Q: What does r2SCAN give for the (10-10) surface of Re6IrB3 in P63mc?
A: The surface formation energy is 3.38 J/m².

Q: What does r2SCAN give for Co3Si8 in Pm-3m?
A: The formation energy from the elements is -0.23 eV per atom.

Q: What does r2SCAN give for TiMgN$_{2}$ in I4$_{1}$/amd?
A: The cell volume per atom is 9.7 Å³/atom.

Task: estimate the HSE06 result for Al$_{4}$C$_{2}$SeS in I$\bar{4}$.
Answer: calculated band gap 2.28 eV

Q: What does r²SCAN+rVV10 give for the (131) face of CuPrCsTe$_{3}$ in Cmcm?
A: The surface formation energy is 0.36 J/m².

Task: estimate the r2SCAN result for Au5Zn4Al in P4/mmm.
Answer: bulk modulus 137 GPa

Task: estimate the r²SCAN+rVV10 result for CH$_{2}$O$_{2}$F$_{2}$·HF in P$\bar{1}$.
Answer: bulk modulus 16 GPa

Task: estimate the r2SCAN result for Cu$_{3}$Ge$_{15}$O$_{26}$ in Pm.
Answer: volumetric mass density 6.28 g/cm^3, energy above the convex hull of competing phases 49 meV per atom, E$_{coh}$ 4.83 eV per atom and density of states at the Fermi level 0.06 per eV per atom

Q: What does r2SCAN give for the (310) face of V$_{4}$TaC$_{5}$ in I4/m?
A: The surface formation energy is 1.47 J/m².

Q: What does r2SCAN give for the (210) face of TaBaO$_{3}$ in Pm$\bar{3}$m?
A: The E$_{vac}$ − E$_{F}$ is 2.13 eV.

Q: What does r2SCAN give for the (10$\bar{1}$1) face of Al$_{3}$Zr$_{5}$C in P6$_{3}$/mcm?
A: The surface formation energy is 1.96 J/m².

Q: What does r²SCAN+U give for Mo$_{4}$Tl$_{2}$O$_{13}$ in R3?
A: The bulk modulus is 38 GPa.

Q: What does r²SCAN+rVV10 give for Bi$_{2}$PbMg$_{2}$ in P$\bar{3}$m1?
A: The formation energy from the elements is -0.22 eV per atom.

Task: estimate the r²SCAN+U result for α-gallium(III) oxide.
Answer: cell volume per atom 9.6 Å³/atom
In the lab, Ga2O3 (C2/m) shows a volume of 10.44 Å³/atom (273 K, diffraction).

Q: What does r²SCAN+rVV10 give for BaCu2SnTe4 in P3121?
A: The cell volume per atom is 31.9 Å³/atom.

Task: estimate the r2SCAN result for SmS2 in C2/m.
Answer: formation energy from the elements -2.01 eV per atom